DFT results

[DD-r2SCANH] CsRbAu₂Te₂Se₄ [C2, No. 5]: calculated band gap = 2.1 eV
[HSE06] AuCd₂AlSe₄ [I4̄2m, No. 121]: calculated band gap = 1.2 eV
[DSH] rock-salt GaN [Fm-3m], -2% biaxial strain in the (111) plane: calculated band gap = 2.6 eV; vs observed: unstrained GaN (P63mc): band gap = 3.44 eV (direct)
[HSE06] LiGe2H3O5 [P1]: calculated band gap = 3.6 eV
[HSE06] AgGaSTe [I2₁2₁2₁, No. 24]: calculated band gap = 1.6 eV
[LAK] Ba₂SrMgO [P4/mmm, No. 123]: calculated band gap = 0.0 eV
[LAK] aluminum selenide [R3̄, No. 148]: calculated band gap = 1.9 eV; vs observed: Al2Se3 (defect wurtzite, P63mc): band gap = 3.1 eV (300 K)
[TPSS] tantalum hemicarbide [R3̄m, No. 166]: calculated band gap = 0.0 eV; vs observed: Ta2C (hexagonal L'3 type, P63/mmc): band gap = 0 eV (a metal, no gap)
[HSE03] CaPdGa2Ge [I4mm]: calculated band gap = 0.0 eV
[M06-2X] BeZn2S3 [Imm2]: calculated band gap = 6.4 eV
[rVV10] MgZnI₃Br [P1, No. 1]: calculated band gap = 2.9 eV
[HSE06] Hg₂InAlI₄ [P1, No. 1], +0.75% biaxial strain in the (001) plane: calculated band gap = 2.6 eV
[r2SCAN0] Sn₃SSe₅ [P3m1, No. 156]: calculated band gap = 1.8 eV; vs observed: Sn3SSe5 (alloy, P-3m1): optical gap = 1.41 eV (300 K, piezoreflectance)
[HSE06] Zr₂MoAu [P4/mmm, No. 123]: calculated band gap = 0.0 eV
[r2SCAN+SOC] Ba₄Pd₄Te₃Se [Imm2, No. 44], +1% biaxial strain in the (010) plane (remark: doubtful: the gap is so narrow that the bands may be crossed or inverted): calculated band gap = 0.1 eV
[HSE06] BaFe₂PAs [I4mm, No. 107], -1.5% uniaxial strain along [100]: calculated band gap = 0.0 eV